{"formula": "ordered Mg0.5Cd0.25Zn0.25O", "sg": "P4mm", "case": "Al-on-Zn substitution, on 1 of 4 sublattice sites", "xc": "PBE", "cell parameter a [Å]": 3.057, "c-axis length [Å]": 9.680, "average nearest-neighbor distance at the 5-coordinate dopant site [Å]": 1.919, "volumetric strain based on volume per atom [%]": 2.466}
{"formula": "CuSnO2", "sg": "P4mm", "xc": "r2SCAN+D3(BJ)", "cell parameter a [Å]": 3.788, "c-axis length [Å]": 4.423, "calculated density [g cm⁻³]": 5.606, "average nearest-neighbor distance [Å]": 2.003, "average layer-to-layer distance [Å]": 4.423}
{"formula": "Sn4SiGe3", "sg": "P3m1", "case": "Ga substituting for Sn (site 4 of 4), 1 in 16", "xc": "r2SCAN", "cell parameter a [Å]": 4.277, "c-axis length [Å]": 14.07, "average nearest-neighbor distance at the 4-coordinate dopant site [Å]": 2.487, "volumetric strain based on volume per atom [%]": -1.671}
{"formula": "zinc-blende InP", "sg": "F-43m", "xc": "LDA", "cell parameter a [Å]": 5.826, "calculated density [g cm⁻³]": 4.896, "average nearest-neighbor distance [Å]": 2.523, "average distance from P to its 4 nearest neighbors [Å]": 2.523, "measured": "a = 5.87 Å (cubic, single crystal), density = 4.8 g/cm³ (given as specific gravity)"}
{"formula": "ordered Sn2.5Ge0.5C2", "sg": "R3m", "xc": "r2SCAN", "cell parameter a [Å]": 3.686, "c-axis length [Å]": 46.39, "calculated density [g cm⁻³]": 6.520, "average nearest-neighbor distance [Å]": 2.231, "minimum distance between any two atoms [Å]": 2.191}
{"formula": "ordered Cd0.6Hg0.4S0.8Se0.2", "sg": "R3m", "case": "In-on-Hg substitution (next to 4 S), In doping level: 12.5%", "xc": "PBE", "cell parameter a [Å]": 4.264, "c-axis length [Å]": 51.99, "average nearest-neighbor distance at the 4-coordinate dopant site [Å]": 2.545, "volumetric strain based on volume per atom [%]": 0.759}
{"formula": "AgTaS3", "sg": "Cmcm", "xc": "PBE", "cell parameter a [Å]": 3.393, "unit-cell parameter b [Å]": 14.31, "c-axis length [Å]": 7.778, "calculated density [g cm⁻³]": 6.770, "average nearest-neighbor distance [Å]": 2.502, "minimum distance between any two atoms [Å]": 2.447, "measured": "a = 3.376, b = 14.061, c = 7.749 Å (diffraction, on the paper's own axes); AgTaS3 (phase not stated): density = 6.82 g/cm³ (orthorhombic, layered)"}
{"formula": "ZrO2", "sg": "Ccce", "case": "N substituting for O, under -3.6% of biaxial strain in the (110) plane, 25% N", "xc": "PBE", "cell parameter a [Å]": 4.939, "unit-cell parameter b [Å]": 5.330, "c-axis length [Å]": 5.090, "average nearest-neighbor distance at the 10-coordinate dopant site [Å]": 2.437, "volumetric strain based on volume per atom [%]": 2.562}
{"formula": "B33 ZrNi", "sg": "Cmcm", "xc": "PBEsol", "cell parameter a [Å]": 3.259, "unit-cell parameter b [Å]": 9.867, "c-axis length [Å]": 4.020, "calculated density [g cm⁻³]": 7.704, "average nearest-neighbor distance [Å]": 2.618, "minimum distance between any two atoms [Å]": 2.589, "measured": "a = 3.268, c = 4.101 Å (on the paper's own axes)"}
{"formula": "PbGe2", "sg": "P-6m2", "xc": "PBE", "cell parameter a [Å]": 4.362, "c-axis length [Å]": 21.84, "calculated density [g cm⁻³]": 6.505, "average nearest-neighbor distance [Å]": 2.600, "average distance from Ge to its 4 nearest neighbors [Å]": 2.653}
{"formula": "hexagonal ZnS", "case": "Al-on-Zn substitution, on 1 of 18 sublattice sites", "xc": "r2SCAN", "cell parameter a [Å]": 3.819, "c-axis length [Å]": 6.239, "average nearest-neighbor distance at the 4-coordinate dopant site [Å]": 2.280, "volumetric strain based on volume per atom [%]": 0.720}
{"formula": "ordered W0.75Mo0.25Se2", "sg": "Imm2", "xc": "rVV10", "cell parameter a [Å]": 3.353, "unit-cell parameter b [Å]": 26.34, "c-axis length [Å]": 5.809}
{"formula": "LiBiS2", "sg": "R-3m", "xc": "PBE", "cell parameter a [Å]": 3.980, "c-axis length [Å]": 19.03, "calculated density [g cm⁻³]": 5.342, "average nearest-neighbor distance [Å]": 2.769, "average distance from Li to its 6 nearest neighbors [Å]": 2.746}
{"formula": "InI", "sg": "C2/c", "xc": "r2SCAN", "cell parameter a [Å]": 4.875, "unit-cell parameter b [Å]": 12.90, "c-axis length [Å]": 4.820}
{"formula": "Zr2GeSiO8", "sg": "I-4", "xc": "PBE", "cell parameter a [Å]": 4.845, "c-axis length [Å]": 10.64}
{"formula": "GaB2Al3N6", "sg": "P31m", "case": "Hg substituting for B, 25% Hg", "xc": "PBEsol", "cell parameter a [Å]": 5.256, "c-axis length [Å]": 4.882, "average nearest-neighbor distance at the 4-coordinate dopant site [Å]": 2.209, "volumetric strain based on volume per atom [%]": 9.029}
{"formula": "NiO8Cl2", "sg": "R-3", "xc": "rev-vdW-DF2", "cell parameter a [Å]": 4.738, "c-axis length [Å]": 21.39, "calculated density [g cm⁻³]": 3.085, "average nearest-neighbor distance [Å]": 1.512, "average layer-to-layer distance [Å]": 7.131}
{"formula": "ordered Ga0.6Al0.4P", "sg": "R3m", "xc": "PBEsol", "cell parameter a [Å]": 3.855, "c-axis length [Å]": 47.19, "calculated density [g cm⁻³]": 3.429, "average nearest-neighbor distance [Å]": 2.358, "minimum distance between any two atoms [Å]": 2.353}
{"formula": "InGaO3", "sg": "R-3", "xc": "PBE", "cell parameter a [Å]": 5.305, "c-axis length [Å]": 14.31, "calculated density [g cm⁻³]": 6.642, "average nearest-neighbor distance [Å]": 2.013, "minimum distance between any two atoms [Å]": 1.982}
{"formula": "ordered Ga0.75Al0.25As0.75Sb0.25", "sg": "Pm", "case": "Ge-on-Al substitution, on 1 of 4 sublattice sites", "xc": "r2SCAN", "cell parameter a [Å]": 7.141, "unit-cell parameter b [Å]": 4.116, "c-axis length [Å]": 7.093, "average nearest-neighbor distance at the 4-coordinate dopant site [Å]": 2.546, "volumetric strain based on volume per atom [%]": 1.029}
{"formula": "MoCoNi3Si7", "sg": "R3m", "case": "Sn-on-Si substitution (site 5 of 7), on 1 of 21 sublattice sites", "xc": "r2SCAN", "cell parameter a [Å]": 3.804, "c-axis length [Å]": 38.89, "average nearest-neighbor distance at the 4-coordinate dopant site [Å]": 2.473, "volumetric strain based on volume per atom [%]": 2.364}
{"formula": "NbP", "sg": "I4_1md", "xc": "PBE", "cell parameter a [Å]": 3.342, "c-axis length [Å]": 11.45, "measured": "a = 3.33, c = 11.38 Å (NbAs type)"}
{"formula": "ordered Ba0.5Ca0.5WO4", "sg": "I-4", "case": "In-on-Ca substitution, on 1 of 4 sublattice sites", "xc": "r2SCAN", "cell parameter a [Å]": 5.475, "c-axis length [Å]": 12.00, "average nearest-neighbor distance at the 8-coordinate dopant site [Å]": 2.575, "volumetric strain based on volume per atom [%]": 0.240}
{"formula": "InTe", "sg": "P-6m2", "xc": "PBE+D3(BJ)", "cell parameter a [Å]": 4.324, "c-axis length [Å]": 17.38, "calculated density [g cm⁻³]": 5.721, "average nearest-neighbor distance [Å]": 2.824, "average layer-to-layer distance [Å]": 8.691, "measured": "InTe (I4/mcm): density = 6.29 g/cm³ (298 K)"}